Calculated properties

Q: What does DFT (r2SCAN) give for MgAl2SiN4 (P21, monoclinic)?
A: The electronic permittivity is 4.17, the lowest optical vibration at Γ is 224 cm⁻¹, the highest vibration at Γ, with the longitudinal shift is 997 cm⁻¹ and the mean frequency of the polar vibrations is 598 cm⁻¹.

Q: What does DFT (r2SCAN) give for Li3Zn2Sn4 (P63/mmc)?
A: The density is 5.34 g/cm³, the energy above competing phases is -12 meV/atom, the cohesive energy is 2.58 eV/atom and the states at Fermi level is 0.20 per eV per atom.

Task: estimate the r2SCAN+rVV10 result for Ir4Ge5Te3 (P1).
Answer: density 10.69 g/cm³, energy above competing phases 68 meV/atom, cohesive energy 5.16 eV/atom and states at Fermi level 0.23 per eV per atom

Task: estimate the r2SCAN+U result for Cs2Ni2(SeO4)3 (P213, cubic).
Answer: theoretical band gap 3.88 eV

Task: estimate the r2SCAN+rVV10 result for B4O3N2 (C2/c, monoclinic).
Answer: density 2.41 g/cm³, energy above competing phases 43 meV/atom and cohesive energy 6.83 eV/atom

Q: What does DFT (r2SCAN) give for Na5NiO4 (Pbca, orthorhombic)?
A: The volume is 14.0 Å³ per atom.
In experiments on it, the volume is 13.64 Å³/atom (diffraction).

Q: What does Boltzmann equation in PET-OMat, on a structure that the potential relaxed and DFT didn't give for NiO2 (Fd-3m) (temperature: 300)?
A: The share of the lattice thermal conductivity that is tunnelling between modes at 300 K by the Boltzmann equation in a learned potential is 0.78 %, the share of the heat-carrying phonons' scattering that is by four-phonon collisions at 300 K by the Boltzmann equation in a learned potential is 2.6 %, the free path beyond which half of the heat is carried at 300 K by the Boltzmann equation in a learned potential is 96.1 nm, the lattice thermal conductivity along a at 300 K by the Boltzmann equation in a learned potential is 38.84 W/(m K), the lattice thermal conductivity along b at 300 K by the Boltzmann equation in a learned potential is 38.84 W/(m K) and the lattice thermal conductivity along c at 300 K by the Boltzmann equation in a learned potential is 38.84 W/(m K).

Q: What does DFT (r2SCAN) give for the (120) face of Ta2Nb4PtAl (Pmmm, orthorhombic)?
A: The surface energy is 2.41 J/m².